La5AgTi2O7S5 (Pnma): theory against experiment

### Volume
| source | value | notes |
|---|---|---|
| DFT (r2SCAN) | 17.94 Å³/atom | calculated |
| measured | 17.91 Å³/atom | diffraction |

### Band gap
| source | value | notes |
|---|---|---|
| hybrid DFT (HSE06) | 2.71 eV | calculated |
| DFT (r2SCAN) | 1.89 eV | calculated |
| measured | 2.2 eV | - |